{"compound": "Fe-Cu compound FeCu3", "space_group": "P4/mmm, no. 123", "method": "r²SCAN", "ρ_calc [g/cm³]": 8.67, "energy above the lowest-energy combination of other phases [meV per atom]": 178, "cohesion energy [eV atom⁻¹]": 3.91, "total density of states (TDOS) at E_F [per eV per atom]": 0.60}
{"compound": "Cs2CaF4", "space_group": "I4/mmm", "method": "r²SCAN", "high-frequency relative permittivity": 2.26}
{"compound": "Na-Au-Pb compound NaAuPb", "space_group": "F-43m, no. 216", "method": "r²SCAN", "ΔE_f [eV atom⁻¹]": -0.23}
{"compound": "Ga2MoO6", "space_group": "P321", "method": "r2SCAN+U", "ΔE_f [eV atom⁻¹]": -1.97}
{"compound": "TiMoB2O8", "space_group": "I-4m2, no. 119", "system": "gap: HSE06, wavelength: 589, thickness: 500", "method": "r²SCAN", "calculated Kane energy E_P of the lowest direct interband transition [eV]": 0.03}
{"compound": "Ba2Ti2SiO8", "space_group": "Pc, no. 7", "method": "HSE", "calculated minimum direct band gap [eV]": 5.55}
{"compound": "BaH2 (barium hydride)", "space_group": "P4/nmm, no. 129", "method": "HSE", "calculated minimum direct band gap [eV]": 4.37}
{"compound": "CuCdAsSe4", "space_group": "I-4, no. 82", "method": "r2SCAN+rVV10", "ΔE_f [eV atom⁻¹]": -0.25}
{"compound": "YbAgGe (ytterbium silver germanide)", "space_group": "P-62m, no. 189", "method": "r²SCAN", "average volume per atom [Å^3/atom]": 20.6, "experimental value": "volume 19.81 Å³/atom (diffraction)"}
{"compound": "grossite CaAl4O7", "method": "r²SCAN", "high-frequency dielectric constant ε_∞ (r2SCAN)": 2.68}
{"compound": "Cs3AgAuI5 (cesium silver gold iodide)", "space_group": "Cc, no. 9", "method": "r2SCAN+rVV10", "calculated bandgap [eV]": 2.40}
{"compound": "MgAl2Te4 (magnesium aluminum telluride)", "space_group": "I-42m, no. 121", "method": "r2SCAN+rVV10", "ρ_calc [g/cm³]": 4.37, "energy above the lowest-energy combination of other phases [meV per atom]": 17, "cohesion energy [eV atom⁻¹]": 3.43}